First-principles data

Crystal & Space group & expt. & Theory & V/N [Å3/atom] \\
\hline
Br4 I2 Os1 Rb2 & Fmmm, No. 69 & - & r2SCAN+rVV10 & 33.8 \\
In3 Sc3 Te8 U1 & R-3m, No. 166 & - & r2SCAN+rVV10 & 31.9 \\
Ba1 Pd1 Sr1 & C2/m, No. 12 & - & r2SCAN+rVV10 & 41.9 \\
Bi1 Sb1 Sc4 Te2 & P2/m, No. 10 & - & r2SCAN+rVV10 & 25.6 \\
LiAg2IBr6 & P1 & - & r2SCAN+rVV10 & 28.7 \\
La2 Pd8 Sb1 & Amm2, No. 38 & - & r2SCAN & 19.8 \\
thallium sesquioxide (Tl$_2$O$_3$) & R-3c, No. 167 & Tl2O3 (Ia-3): volume 14.61 Å³/atom (diffraction) & r2SCAN & 14.4 \\
Ga2 Na1 Pt2 & P4/mbm, No. 127 & - & r2SCAN & 16.1 \\
TaZn7 & Fm-3m & - & r2SCAN & 14.8 \\
Br5 Ce1 K1 & C2/c, No. 15 & - & r2SCAN+rVV10 & 35.1 \\
C$_6$H$_{10}$CuN$_8$O$_6$ & P-1, No. 2 & - & r2SCAN+rVV10 & 9.0 \\
ZrCu6Al6 & Immm & - & r2SCAN & 13.8 \\